Calculated properties

With r²SCAN+U, we obtain for Fe3(PO4)2F2 (space group C2) a largest atom-resolved magnetic moment of 3.96 Bohr magnetons, a J_s of 0.00 T and an energy change from FM to the most stable non-FM ordering of -26 meV per magnetic atom. Calculations on Li3AuS2 (space group Ibam) with HSE06+D3 yield an atomic volume of 15.7 Å³/atom. In the lab, Li3AuS2 (Ibam) shows a volume of 17.04 Å³/atom (153 K, diffraction). With r2SCAN, we obtain for Ba6Pt11Si3 (space group P3m1) (nonmagnetic calculation) a theoretical VBM–CBM gap of 0.00 eV. With r2SCAN, we obtain for HfMoB4 (space group P6/mmm) an atomic volume of 9.3 Å³/atom. With r²SCAN+U, we obtain for Li2CoO3 (space group C2/m) a largest atom-resolved magnetic moment of 0.93 Bohr magnetons, a J_s of 0.00 T and an energy change from FM to the most stable non-FM ordering of -5 meV per magnetic atom. With r2SCAN, we obtain for LiSc2Cl6 (space group C2/c) a magnetic moment of 0.00 μB/atom. Calculations on Zn2Mn3O8 (space group R-3m) with PBE yield an atomic volume of 10.7 Å³/atom. Calculations on CsCuI2 (space group I-4m2) with HSE06 yield a theoretical minimum direct band gap of 3.27 eV.